tetragonal Al<sub>3</sub>As<sub>2</sub>Bi (I-4m2) was studied in PET-OMat-S (machine-learned potential), where its bulk modulus B equals 54 GPa.

Lithium incorporated on the copper sublattice in tetragonal SnCuO<sub>2</sub> (P4mm) (1 in every 8 substituted) was studied in rVV10 (remark: doubtful), where its density of states within about 0.4 eV of the Fermi energy equals 0.441 states/eV per atom.

Within rev-vdW-DF2, a 2D sheet of α-GeSe (Pnma) (2 layers thick) is found to have an EA of 3.73 eV. Experimentally, GeSe (Pnma) has an electron affinity of 4.27 eV (ionisation energy less the band gap).

Within PBEsol, tetragonal LaC<sub>2</sub> is found to have a density of states within about 0.2 eV of the Fermi energy of 0.332 states/eV per atom and a mean Fermi speed of 7.453 10⁵ m/s.